Calculated properties

LDA gives Ga1 N4 Sc2 Y1 (I-4m2) a computed direct gap Eg,dir of 0.566 eV.
HSE06@PBE gives LaYIn2O6 (P3m1) (at 6 GPa) a computed direct gap Eg,dir of 3.145 eV.
PBE0@PBE gives Al1 Bi2 Ga1 O6 (P-6m2) a computed direct gap Eg,dir of 3.589 eV.
PBE+D3(BJ) gives O4 Ti1 Zr1 (P-3m1) a computed direct gap Eg,dir of 2.423 eV. In experiments on O4 Ti1 Zr1 (alloy, Pbcn), the band gap is 3.65 eV (diffuse reflectance at room temperature).
r2SCAN predicts that cubic LaAlO3 (in the YAlO3 lattice) has a computed direct gap Eg,dir of 4.216 eV. As measured, unstrained LaAlO3 (perovskite, R-3c) has a band gap of 5.6 eV.
PBE gives Ba1 Cl6 Cs2 Pb1 (P4/mmm) (at a pressure of 2 GPa) a computed direct gap Eg,dir of 2.670 eV.
PBE gives 6H-SiC (P63mc) (started as P63mc) a computed direct gap Eg,dir of 3.124 eV. Experiment gives SiC (3C, F-43m) a smallest direct gap of 6.0 eV (298 K).
PW91 predicts that a 2D slab of In2 S1 Se1 has a computed direct gap Eg,dir of 1.601 eV.
HSE06 gives tetragonal perovskite SnTiO3 a computed direct gap Eg,dir of 3.267 eV.
PBE0 predicts that C2 Si1 Zr1 (P63mc) has a computed direct gap Eg,dir of 2.254 eV.
HSE06@PBE predicts that β-LiGaO2 has a computed direct gap Eg,dir of 5.276 eV. When it is measured, the band gap is 5.6 eV (orthorhombic).
HSE06@PBE predicts that Ge5 N8 Sn1 (R-3m) ((11-20)-plane biaxial strain: -2.4%) has a computed direct gap Eg,dir of 2.740 eV.
HSE06@PBE predicts that Ga6 In2 S3 Se5 (P3m1) has a computed direct gap Eg,dir of 1.439 eV.
LDA gives Al1 In1 P2 (P-4m2) (+0.5% uniaxial deformation along [110]) a computed direct gap Eg,dir of 1.373 eV. Measurements on Al0.5In0.5P (alloy, F-43m) find a smallest direct gap of 2.69 eV (film, 5 K).
HSE06 gives KAlO2 (Fd-3m) (on the lattice of RbAlO2) a computed direct gap Eg,dir of 4.484 eV.
GW (G0W0@PBE) gives Al1 N1 (+3% uniaxial deformation along [11-20]) a computed direct gap Eg,dir of 5.562 eV. Experimentally, unstrained Al1 N1 (2H, P63mc) has a band gap of 6.2 eV (300 K).